{"formula": "Co4 Pd1 Pt3", "sg": "I4/mmm", "xc": "LDA", "calculated band gap Eg [eV]": 0.00}
{"formula": "H6 Pd1 Sr1", "sg": "R-3m", "case": "-1.5% uniaxial strain along [0001]", "xc": "revPBE0", "calculated band gap Eg [eV]": 3.48}
{"formula": "BaAlGaB2O7", "sg": "R3", "case": "+2.4% uniaxial strain along [11-20]", "xc": "DD-RSH-CAM", "calculated band gap Eg [eV]": 8.85}
{"formula": "Cd2Al2Se5", "sg": "P-3m1", "case": "on the lattice of Mg2Al2Se5", "xc": "HSE12s", "calculated band gap Eg [eV]": 1.46}
{"formula": "Pt6In2N", "sg": "Fm-3m", "xc": "GGA-PBEsol", "calculated band gap Eg [eV]": 0.00}
{"formula": "Se1 Te2", "sg": "P1", "case": "+1% biaxial strain in the (001) plane, other dimensions held", "xc": "optB88-vdW", "calculated band gap Eg [eV]": 0.56}
{"formula": "Al3 Ga2 Pt1 Sc3", "sg": "P-62m", "xc": "HSE12s+SOC", "calculated band gap Eg [eV]": 0.00}
{"formula": "Al1 B1 O4 Zn1", "sg": "I-4", "case": "at 12 GPa", "xc": "DD-r²SCANH", "calculated band gap Eg [eV]": 8.58}
{"formula": "Ag3BiS4", "sg": "C2/m", "xc": "HSE", "calculated band gap Eg [eV]": 0.00}
{"formula": "calcium molybdate", "sg": "Cmcm", "case": "on the lattice of SrMoO4", "xc": "HSE", "calculated band gap Eg [eV]": 5.39, "lab value": "unstrained CaMoO4 (tetragonal scheelite, I41/a): band gap 4.5 eV (single crystal, optical absorption)"}
{"formula": "RbAcTe2", "sg": "P63/mmc", "xc": "DD-r²SCANH", "calculated band gap Eg [eV]": 3.29}
{"formula": "O6 Pb1 Sc2 Sn1", "sg": "R3", "case": "+3% biaxial strain in the (0001) plane, other dimensions held", "xc": "SG4", "calculated band gap Eg [eV]": 2.17}
{"formula": "BeHgMg2Te4", "sg": "R3m", "xc": "evGW0@PBEsol", "calculated band gap Eg [eV]": 1.72}
{"formula": "Au4 Bi1 Sb3 Sr4", "sg": "P-43m", "xc": "GGA-PBEsol", "calculated band gap Eg [eV]": 0.00}
{"formula": "Mo1 Si2 Zr1", "sg": "P2_1/m", "case": "on the lattice of ZrTiSi2", "xc": "HSE", "calculated band gap Eg [eV]": 0.00}
{"formula": "Fr2 H3 Rb1", "sg": "I4/mmm", "xc": "HSE", "calculated band gap Eg [eV]": 3.06}
{"formula": "Al2 C2 Nb1", "sg": "R-3m", "xc": "OFR2", "calculated band gap Eg [eV]": 0.00}
{"formula": "Cs2 Hf1 Li2 Se4", "sg": "C222", "xc": "GW (G0W0@PBE)", "calculated band gap Eg [eV]": 4.15}
{"formula": "Au2Ag8InSb", "sg": "C2/m", "xc": "HSE12", "calculated band gap Eg [eV]": 0.00}
{"formula": "copper aluminum diselenide", "sg": "P4_2/m", "xc": "LDA", "calculated band gap Eg [eV]": 2.38, "lab value": "CuAlSe2 (I-42d): band gap 2.67 eV (direct)"}
{"formula": "Au2 P2 S1 Se3", "sg": "P1", "xc": "rev-vdW-DF2", "calculated band gap Eg [eV]": 0.00}
{"formula": "Hg2 Mg1 Te4 Zn1", "sg": "Pmm2", "case": "on the lattice of CdHg2ZnTe4", "xc": "evGW0@r²SCAN", "calculated band gap Eg [eV]": 1.15}
{"formula": "Ge1 Pt2 Si1 Ti2", "sg": "R3m", "case": "-3% biaxial strain in the (0001) plane, other dimensions held", "xc": "GGA-PBEsol", "calculated band gap Eg [eV]": 0.83}
{"formula": "Au3 Nb1 Se1 Te3", "sg": "R3m", "xc": "HSE", "calculated band gap Eg [eV]": 1.55}
{"formula": "rhombohedral BaTiO3", "sg": "R3m", "case": "+2.4% biaxial strain in the (0001) plane, other dimensions held", "xc": "HSE", "calculated band gap Eg [eV]": 4.14, "lab value": "BaTiO3 (P4mm): band gap 3.2 eV (undoped)"}
{"formula": "Al1 Nb1 Pd2", "sg": "P4/mmm", "case": "at 4 GPa", "xc": "HISS", "calculated band gap Eg [eV]": 0.00}
{"formula": "gold(I) sulfide", "sg": "Pn-3m", "xc": "M05-2X", "calculated band gap Eg [eV]": 5.33}
{"formula": "Cd1 Ir5", "sg": "P4/mmm", "case": "on the lattice of Pt5Cd", "xc": "HSE", "calculated band gap Eg [eV]": 0.00}
{"formula": "Co1 Ge2 Hf2 Pd1", "sg": "P3m1", "xc": "HSE", "calculated band gap Eg [eV]": 0.00}
{"formula": "As1 Ga1 In2 N2", "sg": "P3m1", "xc": "vdW-DF-C09", "calculated band gap Eg [eV]": 0.00}
{"formula": "bulk Janus 3R-MoSSe", "case": "-0.75% biaxial strain in the (0001) plane", "xc": "GFN1-xTB (tight binding)", "remark": "doubtful: it relaxed to a cell whose proportions differ from the given one's by over 8%", "calculated band gap Eg [eV]": 1.14, "lab value": "MoSSe (P3m1): band gap 1.96 eV (film, 1 layer, 13 K, scanning tunnelling spectroscopy)"}
{"formula": "Cd3 Se1 Te2", "sg": "Imm2", "xc": "MS-B86bl", "calculated band gap Eg [eV]": 0.74}